First-principles data

orthorhombic O<sub>9</sub>Pb<sub>3</sub>TiZr<sub>2</sub> [Amm2, orthorhombic] was studied in SevenNet-0 (machine-learned potential) (remark: without LO-TO splitting), where its highest-frequency Γ mode without LO–TO splitting equals 744 cm⁻¹.
Within PW91, tetragonal barium titanium oxide (biaxially strained by +0.5% in the (001) plane) is found to have an average volume per atom of 13.3 Å3/atom. When unstrained BaTiO3 (P4mm) is measured, the volume is 12.85 Å³/atom (diffraction).